DFT results

Task: estimate the r2SCAN meta-GGA result for Sc₁₂C₅S₇ (space group P3̄1m).
Answer: net magnetization 0.00 μB per atom

Q: What does r2SCAN meta-GGA give for KZr11N12 (space group P-3m1)?
A: The bulk modulus B0 is 214 GPa.

Task: estimate the phonons alone in r2SCAN, at 300 K result for Ga₃Dy (space group R3̄m).
Answer: electron λ_mfp(300 K) 8.8 nm

Q: What does r2SCAN+rVV10 give for NaCl-type magnesium selenide?
A: The density is 4.23 g/cc, the E_hull (compound itself excluded from the hull) is -719 meV per atom and the crystal binding energy relative to isolated atoms is 3.73 eV atom⁻¹.
As measured, it has a density of 4.21 g/cm³ (rock salt). As measured, MgSe (phase not stated) has a cohesive energy of 662 kJ/mol (heats of formation).

Task: estimate the r2SCAN meta-GGA result for Ga₃ZnCdAs₃S₂ (space group Pmn2₁).
Answer: net magnetization 0.00 μB per atom

Task: estimate the HSE06 hybrid DFT result for kyanite (Al₂SiO₅) (space group P1̄) (temperature: 600).
Answer: lattice thermal cond. κ_latt ∥ c (T = 600 K, HSE06, Boltzmann eq.) 10.61 W m⁻¹ K⁻¹

Task: estimate the DFT (PBEsol) result for a (112̄2) slab of AlBeY (space group P6̄m2).
Answer: work function φ 3.47 eV

Q: What does r2SCAN+rVV10 give for TlCs₂P₇ (space group Cm)?
A: The density is 3.86 g/cc, the E_hull (compound itself excluded from the hull) is 31 meV per atom and the crystal binding energy relative to isolated atoms is 3.23 eV atom⁻¹.

Task: estimate the HSE06+D3 result for CdHgBaSb₂ (space group Pnma).
Answer: calculated band gap 0.33 eV

Task: estimate the r2SCANh result for delafossite AgScO2 (space group R-3m).
Answer: net magnetization 0.00 μB per atom

Task: estimate the BSE on r2SCAN result for (SF3)(BF4) (space group P213) (element: S).
Answer: Bethe-Salpeter exciton binding energy Eb of the first S 1s absorption peak 8.2 eV and sulfur K-edge XANES linear dichroic signal 0.00 Mb

Task: estimate the HSE06 hybrid DFT result for BaSbO₃ (space group Fm3̄m).
Answer: calculated smallest direct band-gap energy Eg,dir 2.70 eV
As measured, BaSbO3 (Fm-3m) has a smallest direct gap of 2.54 eV (breathing-distorted cubic perovskite, powder, 300 K, diffuse reflectance spectroscopy).